Formula	Space group	System	experiment	Functional	Remark	Result
FeCs2BrF6	I4/mmm	uniaxial [110] strain of +2.4%, laterally clamped	-	DFT (PBEsol)	-	maximum local spin moment 4.049 μB; total energy per atom referenced to zero strain 0.927 meV atom⁻¹; σ_uniaxial (tensile > 0) 0.951 GPa
Ga4NP2Sb	Pmm2	-	-	HSE06 hybrid DFT	-	computed E_gap 0.00 eV
Cr6InP	Pm-3	-	-	HSE06 hybrid DFT	-	E_f 0.86 eV atom⁻¹
VNi2Ga	P4/mmm	-	-	r2SCAN meta-GGA	-	Θ_D (elastic) 433.6 K
Al2Rh3IrW2	Fmm2	-	-	OFR2	-	electronic DOS in a window of about ±0.4 eV centered on the Fermi energy 0.346 states/eV per atom
SnSeS	P4/mbm	-	SnSeS (alloy, P-3m1): band gap = 1.59 eV (nanostructure, diffuse reflectance)	HISS+SOC	-	computed E_gap 0.00 eV
Au4Bi3Sb	I4/mmm	-	-	r2SCAN meta-GGA	-	electronic DOS in a window of about ±0.2 eV centered on the Fermi energy 0.480 states/eV per atom
MnBeTe2	I-42d	-	-	r2SCAN meta-GGA	not the ground state	harmonic average of the effective mass of holes over crystal directions 0.307 m0; maximum local spin moment 4.416 μB
high quartz (silica)	-	-	SiO2 (P42/mnm): optical gap = 8.75 eV (single crystal, 290 K, optical absorption threshold)	r2SCANh	-	computed smallest direct gap 7.311 eV
cadmium bromide	-	free-standing 2D crystal, uniaxially strained in-plane by +2%, normal to a shortest lattice vector, remaining dimensions unchanged	-	r2SCAN meta-GGA	-	computed E_gap 3.88 eV
GeSc2S4	C2/m	-	-	PET-MAD-S 1.6 (machine-learned potential)	-	lowest optical-branch frequency at the BZ center (negative for an imaginary mode) 35.73 cm⁻¹
PdK2Se2	Cmc21	constrained to the K2PdS2 lattice	-	DFT (PBEsol)	-	strong optical absorption onset E_onset at 10 μm⁻¹ 1.818 eV; n at 589 nm 3.487; n at 193 nm 1.797; extinction coefficient k at 193 nm 1.152